Calculated properties

| Crystal | Symmetry | System | Method | Remark | Result | observed |
|---|---|---|---|---|---|---|
| VFe | Pm$\bar{3}$m | under biaxial strain of -1% in the (001) plane | PBEsol | - | DOS within ~0.2 eV of E$_F$ 1.338 states/eV per atom; mean Fermi speed 2.779 10⁵ m/s; spin polarisation near the Fermi level 61.76 %; maximum site-projected spin moment 0.893 μB; E$_{strain}$ 1.374 meV/atom; average in-plane stress (tensile positive) -1.999 GPa | unstrained VFe (Pm-3m): ordered moment = 0.9 μB (for Fe, ordered alloy, sublattice average, slight atomic disorder, neutron diffraction) |
| HfZrMo2C4 | C2/m | -2.4% biaxial strain in the (001) plane | PBEsol | - | DOS within ~0.2 eV of E$_F$ 0.294 states/eV per atom; E$_{strain}$ 25.64 meV/atom; average in-plane stress (tensile positive) -16.07 GPa | - |
| SnAlAsSe | P4/mmm | - | LDA | - | DOS within ~0.2 eV of E$_F$ 0.262 states/eV per atom; mean Fermi speed 9.409 10⁵ m/s | - |
| Sn5C3Ge2 | P3m1 | - | SCAN | - | DOS within ~0.2 eV of E$_F$ 0.209 states/eV per atom | - |
| GaVTe$_4$ | P$\bar{6}$m2 | - | PBE+D3(BJ) | doubtful: the cell's symmetry or starting geometry may have kept it from a lower structure | DOS within ~0.2 eV of E$_F$ 0.643 states/eV per atom; spin polarisation near the Fermi level -7.83 %; maximum site-projected spin moment 0.849 μB | - |
| CaAgGaSb$_2$ | P3m1 | - | LAK | - | DOS within ~0.2 eV of E$_F$ 0.213 states/eV per atom | - |
| MoSb$_2$ | Pnnm | under biaxial strain of -0.8% in the (001) plane | PBEsol | - | DOS within ~0.2 eV of E$_F$ 0.772 states/eV per atom; E$_{strain}$ 2.176 meV/atom; average in-plane stress (tensile positive) -1.930 GPa | - |
| hcp elemental rhodium | - | +1% strain along [0001], no Poisson relaxation | revPBE | - | DOS within ~0.2 eV of E$_F$ 1.784 states/eV per atom | - |
| ZrCrN$_2$ | P4/mmm | under biaxial strain of +1.5% in the (001) plane | r2SCAN | - | DOS within ~0.2 eV of E$_F$ 0.355 states/eV per atom; mean Fermi speed 5.475 10⁵ m/s; spin polarisation near the Fermi level 47.87 %; maximum site-projected spin moment 3.186 μB; E$_{strain}$ 6.965 meV/atom; average in-plane stress (tensile positive) 6.678 GPa | - |
| ZrAl3-type Pd$_3$Tl | - | under biaxial strain of +1.5% in the (110) plane, other dimensions fixed | LDA | doubtful | DOS within ~0.2 eV of E$_F$ 0.334 states/eV per atom | - |
| hexagonal FeNiGe | - | - | LDA | - | DOS within ~0.2 eV of E$_F$ 1.112 states/eV per atom; spin polarisation near the Fermi level -50.51 %; maximum site-projected spin moment 1.528 μB | - |
| Pt$_2$AuSn | Fm$\bar{3}$m | at the lattice parameters of Ni$_2$AuSn | PBEsol | - | DOS within ~0.2 eV of E$_F$ 0.357 states/eV per atom; mean Fermi speed 10.29 10⁵ m/s | - |
| FeCoPdCu | Pmmm | under biaxial strain of +1.5% in the (001) plane | PBE | - | DOS within ~0.2 eV of E$_F$ 0.824 states/eV per atom; mean Fermi speed 2.943 10⁵ m/s; spin polarisation near the Fermi level -61.46 %; maximum site-projected spin moment 2.958 μB | - |
| PdPt2NiSi4 | Pm | at 4 GPa | PBEsol+SOC | - | DOS within ~0.2 eV of E$_F$ 0.278 states/eV per atom | - |
| Ag3In4 | I4/mmm | +1.5% uniaxial strain along [001] | r²SCAN+D3(BJ)-ATM | - | DOS within ~0.2 eV of E$_F$ 0.345 states/eV per atom; E$_{strain}$ 0.224 meV/atom; uniaxial stress σ (positive in tension) 0.166 GPa | - |
| rocksalt niobium(III) nitride | - | - | PBEsol | - | DOS within ~0.2 eV of E$_F$ 0.475 states/eV per atom; mean Fermi speed 8.617 10⁵ m/s; Hill shear modulus 149.1 GPa; E$_{VRH}$ 389.5 GPa; elastic stiffness constant C$_{11}$ 727.2 GPa; elastic stiffness constant C$_{12}$ 139.2 GPa | shear modulus = 165 GPa (Voigt average of elastic constants measured by neutron scattering), Young's modulus = 360 GPa (cubic, 298 K), C11 = 608 GPa (295 K, neutron scattering), C12 = 134 GPa (295 K, neutron scattering) |